Within HSE, KCuH₂O₂ (#5) is found to have a theoretical smallest direct gap of 4.459 eV.
ordered AlP₀.₅As₀.₂₅Sb₀.₂₅ (#25) was studied in PBE0@PBE, where its theoretical smallest direct gap equals 2.001 eV.
Within rVV10, La₂Ag₂Ge₃O₁₀ (#139) is found to have a theoretical smallest direct gap of 1.015 eV.
Within HSE03, ordered LiCl₀.₈Br₀.₂ (#139) (pressure: 16 GPa) is found to have a theoretical smallest direct gap of 7.275 eV.
BiAlO₃ (#194) (cell parameters taken from YAlO₃) was studied in HSE06@PBE, where its theoretical smallest direct gap equals 2.750 eV.
Within HSE06@PBE, ordered Hf₀.₂₅Zr₀.₇₅O₂ (#115) (-0.75% (001) biaxial strain) is found to have a theoretical smallest direct gap of 6.203 eV.
ordered Ba₀.₅Sr₀.₅HfO₃ (#65) (+1.5% strain along the [100] axis, no transverse cell relaxation) was studied in HSE06@PBE, where its theoretical smallest direct gap equals 5.552 eV.
ordered Si₀.₁Ge₀.₉ (#44) (under biaxial strain of -1.5% in the (100) plane, other dimensions fixed) was studied in RPBE, where its theoretical smallest direct gap equals 0.694 eV.
ordered Mg₀.₅Zn₀.₅O (#156) (+1% (0001) biaxial strain) was studied in PBE+D3, where its theoretical smallest direct gap equals 1.783 eV. In the lab, Mg0.5Zn0.5O (alloy, P63mc) shows a band gap of 4.5 eV (film).
Sr₂HfSnS₆ (#164) was studied in HSE, where its theoretical smallest direct gap equals 1.548 eV.
Within HSE, Pb5SSeTe3 (I4mm) is found to have a theoretical smallest direct gap of 0.910 eV.
Y₂GeSiO₇ (#8) (uniaxial strain ε = -0.5% along [001]) was studied in HSE06@PBE, where its theoretical smallest direct gap equals 6.164 eV.